How well do first-principles methods describe Ga-jadeite (NaGaSi2O6)?

Thermal expansion at 300 K. Calculations give 6.6 10⁻⁶/K with a learned potential, quasi-harmonic to first order, on a structure that the potential relaxed and DFT didn't. In the lab it is 7.27 10⁻⁶/K (single crystal, 295 K, single-crystal X-ray diffraction).

Volume. Calculations give 10.91 Å³/atom with MACE-MPA-0 (machine-learned potential), 10.53 Å³/atom with HSE06 hybrid DFT, 10.57 Å³/atom with GGA-PBEsol, 10.53 Å³/atom with the RPA on the volume (on PBEsol's orbitals), 10.9 Å³/atom with GGA-PBE, 10.35 Å³/atom with r2SCAN+rVV10, 10.57 Å³/atom with PET-OMAD-S (machine-learned potential), 10.45 Å³/atom with r2SCAN meta-GGA, 10.47 Å³/atom with AFQMC on the volume (with the RPA's size correction) and 10.62 Å³/atom with PET-OMat-S+D3(BJ) (machine-learned potential). In the lab it is 10.42 Å³/atom (235 K, diffraction), 10.40 Å³/atom (110 K, diffraction), 10.44 Å³/atom (296 K, diffraction) and 10.43 Å³/atom (295 K, diffraction).

Bulk modulus. Calculations give 129 GPa with r2SCAN meta-GGA, 123.2 GPa with AFQMC on the volume (with the RPA's size correction) and 125.4 GPa with HSE06 hybrid DFT. Experiment gives 122 GPa (clinopyroxene, 300 K).